Task: estimate the GGA-PBEsol result for a two-dimensional crystal of GeBi2Te4 (+2% biaxial strain in its plane) (remark: without LO-TO splitting).
Answer: highest optical phonon frequency at Γ 170 1/cm

In the lab, unstrained SnO2 (rutile, P42/mnm) shows a highest zone-centre phonon of 779.5 cm⁻¹ (powder, 80 K, Raman spectroscopy).
Q: What does PET-MAD-S 1.6+D3(BJ) (machine-learned potential) give for rutile SnO2 (-0.75% biaxial strain in the (110) plane) (remark: without LO-TO splitting)?
A: The highest optical phonon frequency at Γ is 784 1/cm.

Task: estimate the PET-OMat-S (machine-learned potential) result for Al4AsSb3 in R3m (remark: without LO-TO splitting).
Answer: highest optical phonon frequency at Γ 351 1/cm

Task: estimate the GFN1-xTB (tight binding) result for Al6PAs5 in Pm (remark: without LO-TO splitting).
Answer: highest optical phonon frequency at Γ 406 1/cm

Q: What does PET-OMat-S (machine-learned potential) give for hcp Re in P6_3/mmc (+3% biaxial strain in the (11-20) plane) (remark: without LO-TO splitting)?
A: The highest optical phonon frequency at Γ is 108 1/cm.

Q: What does GGA-PBE give for RuNi in P4/mmm (remark: without LO-TO splitting)?
A: The highest optical phonon frequency at Γ is 236 1/cm.

Measurements on unstrained Te (P3221) find a highest zone-centre phonon of 141 cm⁻¹ (Raman at room temperature).
Task: estimate the PBEsol+D4 result for trigonal Te (-4.5% uniaxial strain along [1-100], other dimensions held) (remark: without LO-TO splitting).
Answer: highest optical phonon frequency at Γ 132 1/cm

Q: What does GGA-PBEsol give for Zn2STe in R3m (+2.25% uniaxial strain along [0001]) (remark: without LO-TO splitting)?
A: The highest optical phonon frequency at Γ is 293 1/cm.

Q: What does GGA-PBE give for Ti2PbCaO6 in Amm2 (remark: without LO-TO splitting)?
A: The highest optical phonon frequency at Γ is 793 1/cm.

As measured, unstrained AlSb (F-43m) has a highest zone-centre phonon of 319 cm⁻¹ (infrared reststrahlen reflectivity).
Q: What does GGA-PBE give for AlSb in F-43m (on the lattice of GaSb) (remark: without LO-TO splitting)?
A: The highest optical phonon frequency at Γ is 306 1/cm.

Q: What does GGA-PBE give for Sc2InBN4 in Cmmm (remark: without LO-TO splitting)?
A: The highest optical phonon frequency at Γ is 681 1/cm.

Q: What does LDA give for a two-dimensional crystal of MoS2 (+2.4% biaxial strain in its plane) (remark: without LO-TO splitting)?
A: The highest optical phonon frequency at Γ is 466 1/cm.

Q: What does PBE+D3(BJ) give for L12 Ru3Nb in Pm-3m (-2.4% biaxial strain in the (001) plane, other dimensions held) (remark: without LO-TO splitting)?
A: The highest optical phonon frequency at Γ is 246 1/cm.

Q: What does GGA-PBE give for a sheet of HfSSe (+1.6% biaxial strain in its plane) (remark: without LO-TO splitting)?
A: The highest optical phonon frequency at Γ is 295 1/cm.

Task: estimate the PET-OMat-S (machine-learned potential) result for TlRbBr4 in P2_1/c (remark: without LO-TO splitting).
Answer: highest optical phonon frequency at Γ 168 1/cm

Task: estimate the MACE-MPA-0+D3(BJ) (machine-learned potential) result for Sn2Cs2Cl3Br3 in P-4m2 (remark: without LO-TO splitting).
Answer: highest optical phonon frequency at Γ 225 1/cm

Q: What does PET-OMat-S (machine-learned potential) give for RuMo5N6 in P-3m1 (remark: without LO-TO splitting)?
A: The highest optical phonon frequency at Γ is 534 1/cm.

Q: What does PET-OMat-S+D3(BJ) (machine-learned potential) give for SnCd4S6 in Cc (remark: without LO-TO splitting)?
A: The highest optical phonon frequency at Γ is 395 1/cm.

Task: estimate the GGA-PBEsol result for Na3As in P63/mmc (on the lattice of Na3Sb) (remark: without LO-TO splitting).
Answer: highest optical phonon frequency at Γ 169 1/cm

Measurements on unstrained SiO2 (P3221) find a highest zone-centre phonon of 1157 cm⁻¹ (1.5 K, infrared reflectivity fit).
Task: estimate the GGA-PBEsol result for alpha-quartz SiO2 (+1% uniaxial strain along [0001]) (remark: without LO-TO splitting).
Answer: highest optical phonon frequency at Γ 1142 1/cm

In experiments on InN (F-43m), the highest zone-centre phonon is 457 cm⁻¹ (film, Raman scattering).
Task: estimate the PET-MAD-S 1.6 (machine-learned potential) result for wurtzite InN in P63mc (at 4.5 GPa) (remark: without LO-TO splitting).
Answer: highest optical phonon frequency at Γ 594 1/cm

Q: What does PET-OMat-S (machine-learned potential) give for Cu2LiNaTe2 in P-3m1 (remark: without LO-TO splitting)?
A: The highest optical phonon frequency at Γ is 294 1/cm.

Q: What does PET-OMat-S (machine-learned potential) give for Ni2Co2SiGe in P3m1 (remark: without LO-TO splitting)?
A: The highest optical phonon frequency at Γ is 354 1/cm.

Task: estimate the LDA result for GeSiS2Se2 in C2 (remark: without LO-TO splitting).
Answer: highest optical phonon frequency at Γ 516 1/cm

Task: estimate the MEAM (force field) result for hcp Rh in P63/mmc (at 4.5 GPa) (remark: without LO-TO splitting).
Answer: highest optical phonon frequency at Γ 329 1/cm

Q: What does LDA give for Na2KPS4 in I-42m (on the lattice of KAg2PS4) (remark: without LO-TO splitting)?
A: The highest optical phonon frequency at Γ is 571 1/cm.

Q: What does MACE-MPA-0 (machine-learned potential) give for Mg3CdO4 in Pm (remark: without LO-TO splitting)?
A: The highest optical phonon frequency at Γ is 545 1/cm.

Task: estimate the PBE+U result for CoAgO2 in R-3m (remark: without LO-TO splitting).
Answer: highest optical phonon frequency at Γ 575 1/cm

Q: What does GGA-PBE give for monoclinic NaOH (-2% uniaxial strain along [100]) (remark: without LO-TO splitting)?
A: The highest optical phonon frequency at Γ is 3718 1/cm.

Task: estimate the GGA-PBE result for Ir2Pd in I4/mmm (-1.5% uniaxial strain along [001]) (remark: without LO-TO splitting).
Answer: highest optical phonon frequency at Γ 191 1/cm

Q: What does MACE-MPA-0 (machine-learned potential) give for TiVHfN3 in P3m1 (remark: without LO-TO splitting)?
A: The highest optical phonon frequency at Γ is 495 1/cm.

Experiment gives BN (hexagonal, AA' stacking, P63/mmc) a highest zone-centre phonon of 1366 cm⁻¹ (Raman spectroscopy).
Task: estimate the PET-OMat-S (machine-learned potential) result for w-BN in P6_3mc (remark: without LO-TO splitting).
Answer: highest optical phonon frequency at Γ 1111 1/cm